Computed values

hexagonal LaPtSn (#187) (biaxially strained by -2.4% in the (11-20) plane) was studied in rMS-RPBEl, where its density of states within about 0.2 eV of the Fermi level equals 0.467 states/eV per atom, its mean Fermi velocity equals 4.594 10⁵ m/s and its mean in-plane stress, positive in tension equals -2.407 GPa.
Within Hartree-Fock, Ga4Se5S (Cm) is found to have a transverse speed of sound in a polycrystal of 2.098 km/s and an elastic Debye temperature of 220.8 K.
In experiments on CaZrO3 (Pnma), the bulk modulus is 154 GPa (high-pressure diffraction). orthorhombic calcium zirconate (#63) was studied in PBEsol, where its bulk modulus equals 145 GPa.
monoclinic AlO$_4$W (#12) was studied in optB88-vdW, where its calculated smallest direct gap equals 1.169 eV.
Within r²SCAN, trigonal ordered Cd$_{0.375}$Zn$_{0.625}$S$_{0.75}$Se$_{0.25}$ (#156) is found to have a formation energy of -0.9 eV per atom.
Within r²SCAN, orthorhombic ordered MoTa$_{0.5}$Nb$_{0.5}$C$_2$ (#47) is found to have a density of 9.897 g/cm³, a mean distance to the nearest neighbour of 2.194 Å, a lattice constant a of 3.128 Å, a lattice constant b of 4.418 Å, a lattice constant c of 6.239 Å and a mean distance from the Mo site to its 6 nearest neighbours of 2.209 Å.
Within r²SCAN, orthorhombic dipotassium ditelluride (#55) (biaxially strained by -0.8% in the (001) plane) is found to have a longest distance from Te to its first shell of neighbours of 2.853 Å and a strain normal to the (001) plane of 0.354 %.
Within vdW-DF2, cubic xenon (#223) (remark: without LO-TO splitting) is found to have a highest zone-center phonon frequency of 68 cm⁻¹.